Simulation summary

HSE06 run on MgCdZn3Te5 (space group R3m) finished: calculated bandgap = 1.9 eV
r²SCAN+SOC run on Ru5Sn7 (space group I4mm), substitutional Si impurity at the Sn site (site 3 of 3), 1 in 21 finished: density of states N(E) averaged over approximately E_F ± 0.4 eV = 0.657 states/eV per atom
PBEsol+D3 run on KInTe2 (space group I4/mcm), (100) surface, 8.6 Å film finished: calculated bandgap = 1.6 eV
LDA run on Ca3InN3 (space group P63/m), (0001) surface, 10.0 Å film finished: IP = 4.4 eV
PBEsol run on chromium mononitride (space group I4/mmm) finished: density of states N(E) averaged over approximately E_F ± 0.4 eV = 0.784 states/eV per atom, maximum local spin moment = 1.957 μ_B; vs observed: CrN (orthorhombic, Pnma): ordered moment = 2.4 μB (for Cr)
r²SCAN run on Lu2O2Se (space group P63/mmc), neutral O vacancy, 30-atom cell finished: average displacement of first-nearest-neighbor atoms away from the defect site = 0.042 Å, largest host-atom relaxation distance = 0.052 Å
HSE06 run on Fe2Pd8Au (space group C2/m), (001) surface, 11.8 Å film finished: density of states N(E) averaged over approximately E_F ± 0.2 eV = 0.356 states/eV per atom, spin polarization near the Fermi level = -43.29 %, maximum local spin moment = 3.845 μ_B
optPBE-vdW run on Mn8GaGe3 (space group Amm2) finished: density of states N(E) averaged over approximately E_F ± 0.4 eV = 1.093 states/eV per atom, spin polarization near the Fermi level = -17.83 %, maximum local spin moment = 3.204 μ_B
r²SCAN run on NiAgCu4Al2 (space group R3m), (11-20) surface, 8.3 Å film finished: mean NN distance = 2.464 Å, extent of the slab's atomic coordinates along the surface normal = 7.036 Å, minimum atomic pair distance r_min = 2.373 Å
HSE06 run on Au3Ag4Sn2 (space group C2/m), neutral Au-site vacancy (next to 8 Ag and 4 Sn), 36-atom cell finished: density of states N(E) averaged over approximately E_F ± 0.4 eV = 0.269 states/eV per atom
vdW-DF3-opt2 run on NaTl2AlF6 (space group Fm-3m), (110)-oriented surface, 8.8 Å film (remark: doubtful: it includes the strain energy of another functional's geometry) finished: specific surface energy = 0.5 J/m^2
HISS run on Tl2Cu2GeTe4 (space group Fmm2), (110)-oriented surface, 8.3 Å film finished: calculated lowest direct bandgap = 1.758 eV
HSE06 run on CaHBr2 (space group P-1), substitutional Cl impurity at the Br site (site 2 of 2), 1 in 16 (remark: doubtful: the cell may not be fully relaxed) finished: length of lattice vector c = 10.19 Å, relative variation of the volume per atom = 0.789 %
LDA run on HPN2 (space group P2_12_12_1), (100)-oriented surface, 9.3 Å film (remark: doubtful: it includes the strain energy of another functional's geometry) finished: specific surface energy = 2.2 J/m^2
BEEF-vdW run on CoNi (space group P-6m2), (11-20)-oriented surface, 3.7 Å film finished: density of states N(E) averaged over approximately E_F ± 0.2 eV = 1.627 states/eV per atom, spin polarization near the Fermi level = -82.33 %, maximum local spin moment = 1.914 μ_B
PET-OMat-S (machine-learned potential) run on CaNi3CuB (space group P6/mmm), substitutional Ag impurity at the Cu site, 1 in 6 finished: substitution energy = 0.2 eV
PBEsol run on CuZr2Sb3 (space group P-4m2), neutral Sb-site vacancy (8-fold site), 24-atom cell finished: density of states N(E) averaged over approximately E_F ± 0.4 eV = 0.639 states/eV per atom
r²SCAN run on Co3Ni (space group Pm-3m) finished: volume = 11 Å³/atom
PBEsol run on sodium diselenide (space group P6_3/mmc), (11-20)-oriented surface, 7.0 Å film finished: IP = 4.2 eV
PBEsol run on wolframite InTaO4 (space group P2/c) finished: volumetric mass density = 8.222 g/cm^3, mean NN distance = 1.967 Å, a = 4.840 Å, cell parameter along the b axis = 5.809 Å, length of lattice vector c = 5.169 Å, conventional unit-cell parameter β = 91.26 °; vs observed: a = 4.826, b = 5.775, c = 5.155 Å (wolframite, powder XRD, on the paper's own axes)
HSE06 run on Ca2CdO3 (space group P-3m1) finished: volume = 14 Å³/atom
PBEsol run on Y2NiF8 (space group C2/m), (110) surface, 16.5 Å film finished: IP = 5.1 eV
r²SCAN run on DyRuAsO (space group P4/nmm) finished: density of states N(E) averaged over approximately E_F ± 0.2 eV = 0.938 states/eV per atom, spin polarization near the Fermi level = -74.57 %, maximum local spin moment = 4.817 μ_B; vs observed: DyRuAsO (Pmmn): ordered moment = 7.6 μB (polycrystal, for Dy, 1.5 K, neutron powder diffraction)
r²SCAN run on Sc4O5 (space group I4/m), (001)-oriented surface, 6.5 Å film finished: specific surface energy = 1.1 J/m^2